Simulation summary

rev-vdW-DF2 predicts that Li3BiSe3S in Cm has a mean atomic volume of 25 Å³/atom. r²SCANh predicts that In5PAs2Sb2 in Imm2 has a mean atomic volume of 30 Å³/atom. rev-vdW-DF2 predicts that Cd4ZnSe5 in I-4m2 has a mean atomic volume of 28 Å³/atom. HSE06 predicts that TiNbO4 in I-4m2 has a mean atomic volume of 12 Å³/atom. BLYP predicts that TiGeO4 in Cmmm has a mean atomic volume of 11 Å³/atom. PET-OMat-S (machine-learned potential) gives LaGaAl in P63/mmc a mean atomic volume of 25 Å³/atom. r²SCAN predicts that CaAg2 in Imma has a mean atomic volume of 23 Å³/atom. When it is measured, the volume is 23.05 Å³/atom (diffraction). PBEsol predicts that Rb2Ag2SeTe in P-6m2 has a mean atomic volume of 31 Å³/atom.